DFT results

Calculations on Pb8STe7 (P-1) with DFT-HSE06 yield a computed largest spacing between adjacent energy levels near the Fermi level of 1.060 eV and a computed energy separation between the highest filled and lowest empty states of 1.060 eV.
With DFT-r2SCAN, we obtain for Ir2BaB2 (I4/mmm) a N(E) within ~0.4 eV of EF of 0.257 states/eV per atom.
With DFT-r2SCAN, we obtain for Si substituting for Sb in InSbTe2 (P4/mmm) (1 in 8) a computed energy separation between the highest filled and lowest empty states of 0.000 eV.
Calculations on GaIn5TeSe5 (Cm) with rVV10 (remark: without LO-TO splitting) yield a highest optical phonon frequency at Γ of 232 1/cm.
Calculations on Ni4Cr(0 0 1) surface (I4/m) (5.2 Å thin film) with MACE-MPA-0 (machine-learned potential) yield an E_surf of 2.49 J m-2.
With DFT-r2SCAN, we obtain for CoEuO3 perovskite a magnetization M of 1.60 μ_B/atom.
With PET-MAD-S 1.6 (machine-learned potential), we obtain for Zn8InMg3Ca2 (P-4m2) a volume per atom of 19.0 Å³ per atom.
Calculations on an iron-for-iridium substitution in Ni5Rh2Ir (I4/mmm) (1 of 4 replaced) with DFT-PBEsol yield an a of 5.121 Å, a unit cell dimension c of 7.126 Å, an average bond length at the dopant site (12 nearest neighbors) of 2.523 Å and a relative change in mean atomic volume of -0.780 %.
Calculations on HfNb2Mo3N6 (P312) with DFT-r2SCAN yield an a of 5.039 Å and a unit cell dimension c of 5.759 Å.
With vdW-DF-cx, we obtain for AlB2-type Ga2Ba(11-20) surface (17.5 Å thin film) a WF of 2.57 eV.
With DFT-HSE06, we obtain for Ba6PN2 (C2/m) a N(E) within ~0.2 eV of EF of 0.372 states/eV per atom.
With DFT-r2SCAN, we obtain for a neutral missing arsenic atom (site 1 of 5) in Al5InPAs5 (P1) (36 atoms/cell) an avg. 1NN radial relaxation around the defect (+ outward, − inward) of -0.204 Å and a maximum host-atom displacement Δr_max of 0.739 Å.
Calculations on a barium-for-strontium substitution in InCaSr2N (P4/mmm) (1 of 12 replaced) with DFT-PBEsol yield a N(E) within ~0.4 eV of EF of 0.874 states/eV per atom.
Calculations on AgScTe2 (P-421m) with DFT-r2SCAN yield a volume per atom of 26.9 Å³ per atom.
With r2SCAN+D3(BJ), we obtain for an indium-for-tin substitution (site 2 of 2) in Sn2NbZrS8 (Pm) (1 of 8 replaced) an a of 6.423 Å, a cell length b of 3.601 Å, a unit cell dimension c of 11.74 Å, an average bond length at the dopant site (6 nearest neighbors) of 2.639 Å and a relative change in mean atomic volume of -0.124 %.
With rev-vdW-DF2, we obtain for Ti2GeSi3 (Pmm2) a N(E) within ~0.2 eV of EF of 0.491 states/eV per atom.
With r2SCAN+D3(BJ), we obtain for In8Te4Se3S (Pm) an a of 7.187 Å, a cell length b of 4.159 Å and a unit cell dimension c of 17.35 Å.
With PET-MAD-S 1.6 (machine-learned potential), we obtain for an arsenic-for-silicon substitution (site 2 of 2) in dipalladium silicide (P31m) (1 of 9 replaced) a substitution energy E_sub of 0.78 eV.
Calculations on a neutral missing indium atom (next to 2 Sb and 4 Se) in In4SbSe3 (I4/mmm) (32 atoms/cell) with WC yield a N(E) within ~0.4 eV of EF of 0.307 states/eV per atom.
Calculations on Ni2CuIn2 (P3m1) with DFT-PBEsol yield a softest optical mode frequency at q = 0 (negative if unstable) of 77.32 1/cm.
Calculations on Pt substituting for Pd in Sr2PdSn3 (Fmmm) (1 in 4) with DFT-HSE06 yield a substitution energy E_sub of -0.10 eV.
Calculations on distrontium divanadate(1 1 0) surface (C2/m) (11.8 Å thin film) with DFT-HSE06 yield a computed VBM–CBM gap of 5.13 eV. Experimentally, bulk Sr2V2O7 (P-1) has a band gap of 2.97 eV (powder, UV-visible absorption edge).
With DFT-HSE06, we obtain for Al2Ga3N2P3(1 0 0) surface (I-4m2) (5.4 Å thin film) (remark: doubtful: the cells may differ in a second way, such as a distortion that only some of them made, so their differences needn't come from the stated change) a computed VBM–CBM gap of 0.32 eV.
Calculations on Ni4W(1 0 1) surface (I4/m) (11.9 Å thin film) with OFR2 yield a WF of 4.72 eV.